r2SCAN gives rhombohedral LiSc₂BiO₆ in R3 (R3 ordering, 12% unlike pairs) a volume of 12.3 Å³/atom.
PBEsol predicts that monoclinic ordered Zn₀.₅Hg₀.₅AsP in C2 (C2 ordering, 83% unlike pairs) has a volume of 21.4 Å³/atom.
r2SCAN+rVV10 predicts that zinc-blende CuCl has a volume of 18.9 Å³/atom. In experiments on it, the volume is 19.90 Å³/atom (diffraction).
PBEsol predicts that monoclinic BaAl₂ZrO₆ in P2₁/c (at 10 GPa) has a volume of 12.6 Å³/atom.
MS0 gives hexagonal Ru₂Te in P6₃/mmc a volume of 17.3 Å³/atom.
PBEsol predicts that rhombohedral ordered In₀.₈Al₀.₂As₀.₂Sb₀.₈ in R3m has a volume of 32.2 Å³/atom.
PBEsol gives cubic Cr₃Ge in Fm3̄m ((111)-plane biaxial strain: -0.5%) a volume of 11.8 Å³/atom.
r2SCAN predicts that trigonal MoRuIrO₆ in P3̄m1 (at 4 GPa) has a volume of 9.6 Å³/atom.